{"formula": "NbTiC2", "sg": "R-3m", "xc": "SevenNet-0 (machine-learned potential)", "volume [Å³/atom]": 10.8}
{"formula": "MgS", "sg": "P63mc", "case": "at 4.5 GPa", "measured": "MgS (Fm-3m) at ambient pressure: volume 17.61 Å³/atom (diffraction)", "xc": "DFT-PBEsol", "volume [Å³/atom]": 21.1}
{"formula": "Al2MgO4", "sg": "R3m", "measured": "Al2MgO4 (Fd-3m): volume 9.45 Å³/atom (diffraction)", "xc": "PET-MAD-S 1.6 (machine-learned potential)", "volume [Å³/atom]": 9.4}
{"formula": "zinc-blende GeC", "sg": "F-43m", "case": "+1% biaxial strain in the (001) plane", "xc": "revPBE+D3(BJ)", "volume [Å³/atom]": 12.0}
{"formula": "ZnTi4GeC2", "sg": "P-6m2", "case": "biaxially strained by -1% in the (10-10) plane", "xc": "PET-MAD-S 1.6 (machine-learned potential)", "volume [Å³/atom]": 13.2}
{"formula": "InBiAsSb", "sg": "R3m", "xc": "MACE-MPA-0 (machine-learned potential)", "volume [Å³/atom]": 28.3}
{"formula": "Ga4Sb3As", "sg": "P-43m", "xc": "DFT (LDA)", "volume [Å³/atom]": 26.4}
{"formula": "TiNbO4", "sg": "Imm2", "xc": "DFT-PBE", "volume [Å³/atom]": 18.5}
{"formula": "Nb3Ta3Br16", "sg": "Cm", "case": "biaxially strained by +1% in the (001) plane", "xc": "rev-vdW-DF2", "volume [Å³/atom]": 26.1}
{"formula": "AlPt3", "sg": "Pm-3m", "case": "+3% strain applied along the [110] axis", "xc": "EAM (force field)", "volume [Å³/atom]": 15.1}
{"formula": "CoFeB2", "sg": "P21/m", "case": "+3% strain applied along the [100] axis", "xc": "r2SCAN+rVV10", "remark": "doubtful", "volume [Å³/atom]": 7.9}
{"formula": "SiSn", "sg": "I-4m2", "xc": "DFT-PBE", "volume [Å³/atom]": 27.6}
{"formula": "NiPtCoW", "sg": "Pmmm", "case": "biaxially strained by +1.6% in the (001) plane", "xc": "DFT-PBEsol", "volume [Å³/atom]": 12.8}
{"formula": "Nb4MoN5", "sg": "Immm", "xc": "PET-MAD-S 1.6 (machine-learned potential)", "volume [Å³/atom]": 10.7}
{"formula": "RhRu", "sg": "P-6m2", "xc": "SCAN", "volume [Å³/atom]": 13.6}
{"formula": "SrTiO3", "sg": "P4mm", "measured": "SrTiO3 (Pm-3m): volume 11.85 Å³/atom (diffraction)", "xc": "PET-MAD-S 1.6 (machine-learned potential)", "volume [Å³/atom]": 11.9}